Hg₄ZnS₂Se₃ (Imm2) was studied in Stillinger-Weber (force field), where its volume equals 25.8 Å³ per atom.
Within DFT (r2SCAN), Ca₃S₂Se (P-3m1) is found to have a volume of 24.2 Å³ per atom.
HfNb₅N₆ (P-6m2) was studied in DFT (PBEsol), where its volume equals 10.6 Å³ per atom.
Within DFT (r2SCAN), BaSrAg₂Te₂F₂ (P4mm) is found to have a volume of 23.9 Å³ per atom.
Within DFT (PBEsol), Ti₄MoWAl₆ (C2/m) is found to have a volume of 15.4 Å³ per atom.
Sr2LaBiO6 (R-3) was studied in r2SCAN+rVV10, where its volume equals 16.0 Å³ per atom.
Within DFT (r2SCAN), InAl5As6 (R3) is found to have a volume of 23.7 Å³ per atom.
Within HSE12s, MgScCu₂ (Immm) is found to have a volume of 16.7 Å³ per atom.
MgSn₄Se₅ (R-3m) ((0001) biaxial strain, ε = -0.5%) was studied in hybrid DFT (HSE06), where its volume equals 25.9 Å³ per atom.
GaB₄As₃Sb₂ (R3m) was studied in DFT (PBEsol), where its volume equals 17.1 Å³ per atom.
MgPb₂SnSe₄ (C2/m) (at 3 GPa) was studied in rMS-RPBEl, where its volume equals 25.7 Å³ per atom.
In₂Al₃As₃P₂ (R3m) ((0001) biaxial strain, ε = -0.5%) was studied in SevenNet-l3i5 (machine-learned potential), where its volume equals 24.6 Å³ per atom.
Within DFT-LDA, CuAgB₂S₂Se₂ (C2) ((010) biaxial strain, ε = +1.6%) is found to have a volume of 16.0 Å³ per atom.
Within r2SCAN+rVV10, Ca₂HfNbN₄ (P2/m) is found to have a volume of 12.4 Å³ per atom.
B₃GaP₄ (P3m1) was studied in MACE-MPA-0 (machine-learned potential), where its volume equals 13.4 Å³ per atom.
Within DFT (PBEsol), In₃AlP₂Sb₂ (Pmm2) is found to have a volume of 28.3 Å³ per atom.
Within DFT (r2SCAN), InCu2Sn4 (R-3m) (+1% biaxial strain in the (11-20) plane) is found to have a volume of 23.2 Å³ per atom.
Measurements on BN (P63/mmc) at ambient pressure find a volume of 9.04 Å³/atom (diffraction). hexagonal BN (at 6 GPa) was studied in DFT-LDA, where its volume equals 7.7 Å³ per atom.
Within hybrid DFT (HSE06), YNiHgSi₂ (I-4m2) is found to have a volume of 17.2 Å³ per atom.
Within DFT (r2SCAN), V₂Sn (I4/mmm) ((100) biaxial strain, ε = -2%) is found to have a volume of 15.4 Å³ per atom.
AlPSe₄ (I-4) was studied in DFT (PBEsol), where its volume equals 25.3 Å³ per atom.
MgHfN₂ (I4₁/amd) was studied in WC, where its volume equals 11.1 Å³ per atom.
ScLiO₂ (R-3m) was studied in PET-OMat-S (machine-learned potential), where its volume equals 12.8 Å³ per atom.
Within DFT (PBEsol), InGa₂BN₄ (R3m) is found to have a volume of 11.0 Å³ per atom.